Calculated properties

Ta6FeGa2 [P-62m] by SevenNet-l3i5 (machine-learned potential) -> formation energy from the elements -0.20 eV/atom
Nb3C2 [R-3c] by PET-OMat-S (machine-learned potential) -> bulk modulus B0 243 GPa
Y6In2O [Fm-3m], neutral In vacancy defect (v_In), 36-atom cell, from the pure elements by LDA (remark: doubtful: it includes the strain energy of another functional's geometry) -> formation enthalpy 3.92 eV
BeAg2SnSe4 [I-4] by HSE06 -> theoretical widest DOS gap near the Fermi level EF 1.462 eV, theoretical occupied-unoccupied gap 1.462 eV
Cu3Au-type PtCu3, Pt-site Er (Er_Pt), 1 in 8 by BEEF-vdW (remark: doubtful: it includes the strain energy of another functional's geometry) -> substitutional energy 0.78 eV
MgP2 [Cmce], P-site Sb (Sb_P) (3-fold site), 1 in 48 by MS1 (remark: doubtful: it includes the strain energy of another functional's geometry) -> substitutional energy 1.12 eV
Ni3Au2In2 [R-3m], (0001) facet, 6.7 Å film by LDA (remark: doubtful: it includes the strain energy of another functional's geometry) -> E_surf 1.45 J m⁻²
Ni2Sn3 [R-3c] by HSE06 -> theoretical E_gap 0.00 eV
TaAu2Cu [P4/mmm], (110) facet, 4.1 Å film by BLYP (remark: doubtful: it includes the strain energy of another functional's geometry) -> E_surf 1.15 J m⁻²
ScAsS [P4/nmm] by PET-OMat-S (machine-learned potential) -> average volume per atom 18.4 Å3/atom
MgSc3Ir2, (110) film, about 9 Å thick (on the ordered crystal's own axes) by vdW-DF3-opt2 -> theoretical E_gap 0.00 eV
Ag3Al5 [P-4m2], Ag-site Zn (Zn_Ag) (next to 4 Ag and 8 Al), 1 in 12 by mBEEF (remark: doubtful) -> N(E) within ~0.4 eV of EF 0.357 states/eV per atom
Mg4Te3SO16 [P-43m] by SevenNet-l3i5 (machine-learned potential) (remark: doubtful: the cell and its end members may not have kept one structure) -> ΔH_mix relative to MgSO4 (F-43m) and MgTeO4 (F-43m) 5.977 meV/atom
TaPt8 [I4/mmm], (001) facet, 5.9 Å film by HISS (remark: doubtful: it includes the strain energy of another functional's geometry) -> E_surf 2.44 J m⁻²
Mg2CdZnTe4 [Cm] by LDA (remark: doubtful: it includes the strain energy of another functional's geometry) -> ΔH_mix relative to Cd3ZnTe4 (Cm) and Mg3ZnTe4 (Cm) 0.986 meV/atom
Al4Zr2C5 [R-3m], C-site P (P_C) (next to 5 Al), 20% P by HSE06 -> N(E) within ~0.4 eV of EF 0.103 states/eV per atom
La2IrAgZn [P-1], neutral antisite Ag on the Ir sublattice (Ag_Ir), 30-atom cell, from the pure elements by BEEF-vdW (remark: doubtful: it includes the strain energy of another functional's geometry) -> formation enthalpy 1.38 eV
Sc4AgCu [P4/mmm], (110) facet, 6.9 Å film by r2SCAN (remark: doubtful) -> magnetic moment per atom 0.21 μB/atom
In4GaAlSb6 [Pmm2], In-site Cd (Cd_In) (site 2 of 4), 1 in 8 by HSE06 (remark: doubtful) -> substitutional energy -0.08 eV
L12 CrPt3 [Pm-3m], Pt-site Ni (Ni_Pt), 1 in 24 by r2SCAN -> N(E) within ~0.4 eV of EF 1.073 states/eV per atom, spin polarization near the Fermi level 45.16 %, net μ_spin per cell 25.36 μ_B, largest local magnetic moment (spin contribution) 3.190 μ_B
Pd3AgCu2 [P4/mmm], neutral antisite Ag on the Cu sublattice (Ag_Cu), 24-atom cell, from the pure elements by optB86b-vdW (remark: doubtful: it includes the strain energy of another functional's geometry) -> formation enthalpy 0.53 eV
AlB2-type YSi2, Si-site Pd (Pd_Si), 1 in 16 by r2SCAN+SOC -> N(E) within ~0.4 eV of EF 0.407 states/eV per atom
Pd3Tl2S2 [R-3m], neutral S vacancy, 28-atom cell, from the pure elements by HSE06 (remark: doubtful: it includes the strain energy of another functional's geometry) -> formation enthalpy 2.05 eV
kotulskite (PdTe), Pd-site Nb (Nb_Pd), 1 in 16 by PBEsol -> substitutional energy 0.71 eV
BaNiSi [P4/nmm] by optB88-vdW -> N(E) within ~0.2 eV of EF 0.617 states/eV per atom
TeSe2 [R-3m], sheet, 1 layer by PBEsol+D3(BJ) -> CBM depth below vacuum 5.22 eV
chalcopyrite CdSnP2 [I-42d], Sn-site Mo (Mo_Sn), 1 in 8 by LDA (remark: doubtful: it includes the strain energy of another functional's geometry) -> substitutional energy 1.46 eV
BiTe [P-3m1], Pt substituting for Bi (site 2 of 3), 1 in 18 by LDA -> net μ_spin per cell 1.017 μ_B, largest local magnetic moment (spin contribution) 0.203 μ_B
Ca4ZnO5 [I4] by rigid-ion Morse (force field) -> average volume per atom 12.8 Å3/atom
HfWTi2O8, (100) film, about 10 Å thick ({100} on the underlying tetragonal axes), with S for the outermost O by HSE06 -> largest local magnetic moment (spin contribution) 0.768 μ_B
ZrS2 [Fd-3m], (001) facet, 12.9 Å film by HISS -> ionization energy 6.83 eV [measured: ZrS2 (P-3m1): ionisation energy = 6.9 eV (single crystal, (001) face, photoemission threshold)]
LaIrZn [P-6m2] by PET-OMat-S (machine-learned potential) -> lowest Γ-point phonon frequency excluding acoustic modes (imaginary reported as negative) 63.86 1/cm